DFT results

PBEsol predicts that ScAlN2 (space group No. 156) (+0.8% biaxial strain in the (0001) plane) has a VRH shear modulus G of 58.94 GPa, a Young's modulus (Voigt–Reuss–Hill average) of 156.8 GPa, an elastic constant C11 of 267.2 GPa, an elastic constant C12 of 126.6 GPa and an elastic constant C13 of 132.8 GPa.

PBEsol predicts that D022 VAl3 (-2.4% uniaxial strain along [110]) has a mean atomic volume of 14.1 A^3/atom.

HSE06 predicts that half-Heusler TiPtGe (space group No. 216) has a calculated minimum direct band gap of 2.611 eV.

HSE06 predicts that cubic SrF2 (space group Fm-3m) has a calculated minimum direct band gap of 9.195 eV.

LDA gives YAu2Sn (space group Fm-3m) a formation enthalpy of -0.77 eV per atom.

Experiment gives FeS2 (Pa-3) at ambient pressure a volume of 13.25 Å³/atom (diffraction). PBEsol gives pyrite FeS2 (space group Pa-3) (at 10 GPa) a mean atomic volume of 12.0 A^3/atom.

PET-OMat-S (machine-learned potential) predicts that hcp Cd has a lowest Γ-point phonon frequency excluding acoustic modes (imaginary reported as negative) of 35.80 cm-1.

PBE gives ZnSiN2 (space group No. 160) a lowest Γ-point phonon frequency excluding acoustic modes (imaginary reported as negative) of 182.0 cm-1.

Experiment gives ScAuSn (F-43m) a = 6.419 Å (MgAgAs type). PBEsol gives MgAgAs-type ScAuSn a lattice constant a of 6.419 Å, a mass density of 9.055 g cm⁻³ and a mean nearest-neighbour (NN) spacing of 2.780 Å.

PBEsol gives InTe (space group Fm-3m) (-3% biaxial strain in the (111) plane, other dimensions held) a bulk resistivity at room temperature of 13.0 micro-ohm cm.

PBEsol gives NiAs-type NiBi (space group No. 194) a lowest Γ-point phonon frequency excluding acoustic modes (imaginary reported as negative) of 96.27 cm-1.

When PbTe (Fm-3m) is measured, the bulk modulus is 39.8 GPa. LDA gives B1 PbTe a bulk modulus of 49 GPa.